DFT results

chalcopyrite N₂NaP (110) in No. 122, film thickness 7.0 Å
functional: GGA-PBEsol
surface formation energy: 1.5 J/m2

TaW3 in Fm-3m
functional: GGA-PBE
remark: doubtful: it includes the strain energy of another functional's geometry
formation energy from the elements: -0.1 eV/atom

CoCu (112̄0) in No. 187, film thickness 5.0 Å
functional: optB86b-vdW
vacuum work function: 4.6 eV

ordered Sn₀.₅Ge₀.₂₅Si₀.₂₅O₂ in No. 10, neutral Sn on the Si site (SnSi), 48-atom supercell, referenced to the pure elements
functional: GGA-PBEsol
remark: doubtful
E_form: 2.7 eV

Ca₃H₂Sn in No. 63
functional: r2SCAN meta-GGA
remark: doubtful: it includes the strain energy of another functional's geometry
formation energy from the elements: -0.7 eV/atom

ordered Hg₀.₅Zn₀.₅Se₀.₅S₀.₅ in No. 156
functional: GGA-PBE
a: 4.098 Å
lattice parameter c: 6.897 Å
density: 6.240 g/cm^3
average nearest-neighbor distance: 2.486 Å
mean separation ⟨d⟩ between sulfur and its 4 closest neighbors: 2.481 Å

CdSeO3 in Pnma
functional: GGA-PBEsol
average volume per atom: 14 Å^3/atom
experimental value: volume = 13.43 Å³/atom (298 K, diffraction)

K2PtCl6-type Cl₆Rb₂W, neutral Rb vacancy (VRb), 36-atom supercell
functional: r2SCAN meta-GGA
mean outward relaxation of the nearest neighbours around the defect: 0.018 Å
displacement d_max of the most displaced host atom: 0.035 Å

Al₂CoCu in No. 123, Mn at the Al position (MnAl), with 6.25% manganese
functional: GGA-PBEsol
a: 2.847 Å
lattice parameter c: 5.931 Å
avg. dopant–NN distance (14 neighbors): 2.657 Å
atomic volume change ΔΩ/Ω_0: 0.105 %

NaCl-type lanthanum monotelluride, Br at the Te position (BrTe), 1-in-16 replacement
functional: GGA-PBEsol
energy of substitution: 0.4 eV

AlMn₃ in No. 225
functional: MACE-MPA-0 (machine-learned potential)
remark: not the ground state
formation energy from the elements: -0.1 eV/atom

Mg2Co in P6222
functional: EAM (force field)
remark: doubtful: it relaxed to a cell whose proportions differ from the given one's by over 8%
bulk modulus K: 66 GPa

N₂OTi₂ in No. 36
functional: GGA-PBEsol
average volume per atom: 16 Å^3/atom

ordered Hf₀.₂₅Zr₀.₇₅Se₀.₅S₁.₅ in No. 5
functional: revTPSS
remark: doubtful: it includes the strain energy of another functional's geometry
ΔE_mix vs. C222 HfZr₃S₈ and C222 HfZr₃Se₈: 11.90 meV/atom

RhCo in R-3m, (10-11) surface, 9.0 Å film
functional: DFT-LDA
DOS near E_F (about ±0.2 eV): 1.545 states/eV per atom
degree of spin polarisation around E_F: -17.27 %
highest spin moment of any atom: 1.655 μB

In2GaAs3 in P3m1, (11-20) surface, 10.7 Å film
functional: GGA-PBE
calculated minimum direct band gap: 0.671 eV